formula, symmetry, system, method, remark, cell volume per atom [A^3/atom], experiment
rhombohedral InBiTeSe, "R-3m, #166", 2/2 superlattice, PBEsol, -, 30, -
monoclinic Ca2Mg4Se3S3, "P2/c, #13", 2/2 superlattice, r2SCAN, -, 21, -
tetragonal TaVIr2, "P4/mmm, #123", 3/3 superlattice, SOGGA, -, 14, -
tetragonal ScPtPdCd, "I-4m2, #119", -, MACE-MPA-0 (machine-learned potential), -, 18, -
hexagonal Cu6InSn, "P-6m2, #187", 1/1 superlattice, PBEsol, -, 14, -
orthorhombic SrCaNi2Sn2Ge4, "Aem2, #39", 2/2 superlattice, PBEsol, -, 20, -
cubic Y2AuMg, "Fm-3m, #225", -, r2SCAN, -, 25, -
orthorhombic CoNiInSb, "Pmn21, #31", -, vdW-DF-C09, -, 17, -
orthorhombic AgAuCu2Co2Sn2, "Pmmm, #47", 2/2 superlattice, HISS, doubtful: the cell isn't fully relaxed, 16, -
CuAgAl2O4, R-3m, 1 + 1 superlattice, PBEsol, -, 10, -
rhombohedral Mg2ScN, "R-3m, #166", -, r2SCAN+D3(BJ), -, 17, -
orthorhombic AgAuGa2S4, "P2221, #17", 2/2 superlattice, PBEsol, -, 21, -
orthorhombic FeReAu2Ga4, "Pmm2, #25", 1/1 superlattice, PET-OMat-S (machine-learned potential), -, 16, -
cubic MnTe, "Fm-3m, #225", -, TM, not the ground state, 23, MnTe (P63/mmc): volume 25.20 Å³/atom (diffraction)
Fe2Pt2NiAuCu2, P-4m2, 2 + 2 superlattice, MS1, -, 13, -
monoclinic La2PdPtGa2N2, "P21/m, #11", 2/2 superlattice, r2SCAN, -, 18, -